Calculations on a neutral S-on-Te antisite (next to 3 Hf) in HfSnS₃Te in Cm (24-atom cell) with optB86b-vdW yield a density of states within about 0.4 eV of the Fermi level of 0.099 states/eV per atom. Calculations on a (110)-oriented AgInSn surface in F-43m (9.3 Å film) with DFT (r2SCAN) yield a mean distance to the nearest neighbour of 2.861 Å, a distance between the film's outermost nuclei of 7.175 Å and a shortest distance between two atoms of 2.813 Å. Calculations on barium molybdate in P2₁/m with HLE16 yield a calculated smallest direct gap of 4.126 eV. In the lab, BaMoO4 (I41/a) shows an optical gap of 4.43 eV (at an unstated temperature, by optical absorption, on a single crystal). Calculations on Fe₉Al₈In₄ in P1 with DFT-PBEsol yield a volume of 14.3 Å³/atom. With DFT-PBEsol, we obtain for a neutral O vacancy (site 3 of 3) in Sc₆O₅ in C2/m (33-atom cell, O-rich) a defect formation energy of 6.07 eV. With vdW-DF2, we obtain for a (001)-oriented K₂VBr₆ surface in C2/m (11.8 Å film) an electron affinity of 5.65 eV. Calculations on a neutral Sb-on-Sr antisite in SrSbO2Cl in Cmcm (30-atom cell) with DD-r2SCANH (remark: doubtful) yield a calculated widest gap near the Fermi level of 2.401 eV. With MACE-MPA-0 (machine-learned potential), we obtain for Sr₆Pt₂Pd in P-31m a volume of 39.0 Å³/atom. Calculations on Cd3Zn3Se2Te4 in Pm with hybrid DFT (HSE06) yield a calculated widest gap near the Fermi level of 1.608 eV and a calculated gap between filled and empty levels of 1.608 eV. With DFT (LDA), we obtain for a (100)-oriented Mg₈Bi surface in I4/mmm (4.9 Å film) a calculated band gap of 0.00 eV. Calculations on a (11-20)-oriented BaGaSnH surface in P3m1 (4.5 Å film) with hybrid DFT (HSE06) yield a calculated smallest direct gap of 1.127 eV. With DFT (r2SCAN), we obtain for a neutral B interstitial in HfZr₃NbN₅ in R3m (30-atom cell, from the pure elements) a defect formation energy of 3.68 eV.